Calculated properties

r²SCAN+rVV10 gives SiTeS [Cc] a ΔE_f of -0.37 eV per atom. r²SCAN+U predicts that LiLaO2 [R-3m] has a ΔE_f of -3.00 eV per atom. r²SCAN, averaged at 300 K predicts that CaLa2S4 [I-42d] has a ⟨m_h*⟩ of 1.00 mₑ. PBE gives Sc3H2CO [R3m] a crystal density of 3.63 g/cm3, a decomposition energy (negative if stable) of 37 meV/atom, a cohesive energy (E_coh) of 5.32 eV per atom and a total DOS at the Fermi energy of 0.27 per eV per atom. r²SCAN gives CuInGe2P4 [Pc] a crystal density of 4.51 g/cm3, a decomposition energy (negative if stable) of 11 meV/atom and a cohesive energy (E_coh) of 3.64 eV per atom. r²SCAN+rVV10 gives CsSnBrCl2 [P4/mbm] a net spin moment of 0.00 μ_B/atom. r²SCAN predicts that KTaSiS5 [P1] has an electronic dielectric constant of 5.97. r²SCAN gives Ta2Se [P4/nmm] a root mean square Fermi velocity of 2.89 10⁵ m/s and a r2SCAN Drude plasma frequency averaged in the layer plane of 3.00 eV. r²SCAN+rVV10 predicts that La3Au3Sb4 [I-43d] has an atomic volume of 26.2 Å^3/atom. anisotropic Eliashberg theory in r²SCAN gives IrPtP [F-43m] a Tc within anisotropic Migdal-Eliashberg theory at the r2SCAN level of 8.0 K. HSE06 predicts that AgBiSeCl2 [Cmcm] has a calculated band gap of 1.96 eV. PBE gives YCoNi2B2 [Cmmm] an atomic volume of 11.1 Å^3/atom. r²SCAN predicts that CaPdGe3 [I4mm] has an atomic volume of 19.8 Å^3/atom. r²SCAN predicts that ThSn2O6 [P-31m] has an atomic volume of 13.9 Å^3/atom. r²SCAN gives MgIn2Se4 [P21/m] a static dielectric constant ε_0 of 10.1. r²SCAN predicts that YBO3 [R-3c] has an atomic volume of 11.9 Å^3/atom. Measurements on YBO3 (Cmcm) find a volume of 10.89 Å³/atom (diffraction). PBEsol, at 300 K with vibrations gives LaOsSi3 [I4mm] a finite-temperature volume V at 300 K (DFT-PBEsol, vibrations included) of 18.10 Å^3/atom. r²SCAN gives Zr7Sn [P-6m2] an atomic volume of 22.9 Å^3/atom. r²SCAN gives LaAlSn [I41md] a net spin moment of 0.00 μ_B/atom. r²SCAN predicts that Na2Be2AsP [Pmma] has an atomic volume of 17.9 Å^3/atom. r²SCAN+D3 gives rhombohedral Bi2Se3 [R-3m] a mean Born effective charge Z* of bismuth of 5.15 e, a maximum refractive index n over all polarization directions of 4.24 and a minimum optical vibrational frequency of 40 1/cm. r²SCAN+rVV10 gives Ag4I3Cl [Pm-3m] an electron effective mass of 0.31 mₑ. PBE predicts that HfTcP [Pnma] has a net spin moment of 0.00 μ_B/atom. r²SCAN predicts that TiPN3 [Cc] (remark: without LO-TO splitting) has a highest phonon wavenumber at q = 0 (without LO–TO splitting) of 1069 1/cm.